Calculated properties

Crystal; Symmetry; Case; Theory; Remark; Result; experimental value
rhombohedral NiGeO₃(112̄0); R3̄; d_slab = 9.9 Å; hybrid DFT (HSE06); -; largest spin moment on one atom 1.754 μB; -
trigonal PoSbBr; P3m1; -; rVV10; -; bulk modulus 32 GPa; -
hexagonal CaCuSb; P6₃/mmc; neutral hydrogen interstitial, 24-atom simulation cell; DFT (PBEsol); doubtful: the average over energy may be far from the value at the Fermi level itself, and can even change the other way; density of states within about 0.4 eV of the Fermi level 0.172 states/eV per atom; -
Ba3Pb5; Cmcm; Ag substituting for Pb (11-fold site), 1 in 20; MACE-MPA-0 (machine-learned potential); -; substitution energy 0.59 eV; -
monoclinic Zr₃NbBi(100); C2/m; d_slab = 10.9 Å; DFT (PBEsol); -; work function 3.60 eV; -
cubic V₂W; Fd3̄m; neutral antisite vanadium on the tungsten sublattice, W-rich limit, 24-atom supercell; rev-vdW-DF2; doubtful: it includes the strain energy of another functional's geometry; defect formation energy 0.27 eV; -
CoB; I41/amd; Fe substituting for Co, 1 in 16; DFT (PBEsol); -; "density of states within about 0.4 eV of the Fermi level 0.703 states/eV per atom; spin polarisation near the Fermi level -14.19 %; largest spin moment on one atom 1.127 μB"; -
cubic Sc₄Ru₇Ge₆; Im3̄m; arsenic substitutional on germanium, 1 of 12 replaced; hybrid DFT (HSE06); doubtful: it includes the strain energy of another functional's geometry; substitution energy -0.92 eV; -
TaTe4; P4/mcc; -; MACE-MPA-0 (machine-learned potential); -; volume 29.8 Å³/atom; TaTe4 (P4cc): volume 28.89 Å³/atom (diffraction)
ZrPd14Bi; P4/mmm; neutral Pd vacancy (site 4 of 5), 32-atom cell; DFT (r2SCAN); -; density of states within about 0.4 eV of the Fermi level 0.924 states/eV per atom; -
monoclinic ScAu₈Ga₂; C2/m; -; PET-OMat-S (machine-learned potential); -; bulk modulus 100 GPa; -
tetragonal Zr₂NbSi₂; P4/mbm; neutral hydrogen interstitial, 30-atom cell, μi = μi(pure element); DFT (PBEsol); -; defect formation energy -0.97 eV; -
orthorhombic Hf₃ZrN₄O₂; Amm2; -; DFT (PBEsol); doubtful: it relaxed to a cell whose proportions differ from the given one's by over 8%; energy of formation -2.31 eV/atom; -
tetragonal Cs₂AgF₄(100); I4/mmm; d_slab = 11.1 Å; optPBE-vdW; -; work function 5.09 eV; -
orthorhombic LaO₃; Cmcm; -; SevenNet-0 (machine-learned potential); -; energy of formation -2.12 eV/atom; -
YbB2; P6/mmm; C substituting for B, 1 in 36; MS-PBEl; -; density of states within about 0.4 eV of the Fermi level 0.295 states/eV per atom; -
Rb2As2SSe3; P1; neutral Se-on-S antisite, 32-atom cell, from the pure elements; DFT (PBEsol); -; defect formation energy 0.19 eV; -
trigonal SrH₂S₂; P3̄m1; 2D slab, 2-layer stack; DFT (LDA); -; electron affinity 1.84 eV; -
CrPd2Au6; C2/m; (100) surface, 11.5 Å film; DFT (r2SCAN); not the ground state; calculated band gap 0.00 eV; -
monoclinic Al₄NP₃; Cm; -; DFT (PBEsol); -; bulk modulus 101 GPa; -
monoclinic Ba₂Zn₂PAsO(010); Cm; d_slab = 4.0 Å; DFT (PBEsol); -; surface energy 0.84 J/m2; -
trigonal AlSiCN(112̄0); P3m1; d_slab = 7.7 Å; hybrid DFT (HSE06); -; calculated smallest direct gap 3.096 eV; -
orthorhombic BaIr₂In₅(100); Immm; d_slab = 8.7 Å; DFT (r2SCAN); -; "mean distance to the nearest neighbour 2.756 Å; distance between the film's outermost nuclei 7.281 Å; shortest distance between two atoms 2.570 Å"; -
tetragonal AlBAs₂; P4̄m2; carbon substitutional on boron, 1 of 8 replaced; DFT (r2SCAN); -; "lattice constant a 3.674 Å; lattice constant c 10.67 Å; mean distance from the doped site to its 4 nearest neighbours 2.139 Å; change in volume per atom -0.216 %"; -
YSc3Rh4Te4; P-43m; -; GW (G0W0@HSE06); -; calculated band gap 0.84 eV; -
MoO₃-II; P2₁/m; yttrium substitutional on molybdenum, 1 of 8 replaced; r²SCAN+rVV10; -; "calculated widest gap near the Fermi level 1.436 eV; calculated gap between filled and empty levels 1.436 eV"; undoped MoO3 (orthorhombic alpha-MoO3, Pnma): band gap 3.2 eV
HfTa₂Al₂; -; thin (100)-oriented layer, ≈11-Å-thick layer with the outermost Al substituted by Mg, indices in the ordered crystal's lattice basis; hybrid DFT (HSE06); -; calculated band gap 0.00 eV; -
Nb₃WSe₈; -; neutral antisite tungsten on the niobium sublattice (site 3 of 3) in a sheet, 36-atom simulation cell; HSE12; -; density of states within about 0.4 eV of the Fermi level 0.214 states/eV per atom; -
B7P2As3Sb2; R3m; Ge substituting for P (site 1 of 2), 1 in 6; optB86b-vdW; doubtful: it includes the strain energy of another functional's geometry; substitution energy 1.25 eV; -
tetragonal SrMgZnGe₂(100); I4̄m2; d_slab = 4.4 Å; r²SCAN+SOC; -; calculated band gap 0.00 eV; -
orthorhombic FeAg₃F₇; Cmmm; -; DFT (PBEsol); not the ground state; "density of states within about 0.4 eV of the Fermi level 0.530 states/eV per atom; spin polarisation near the Fermi level 37.84 %; largest spin moment on one atom 3.808 μB"; -
BaSrPd2P2; P-3m1; (11-20) surface, 6.2 Å film; WC; -; work function 2.75 eV; -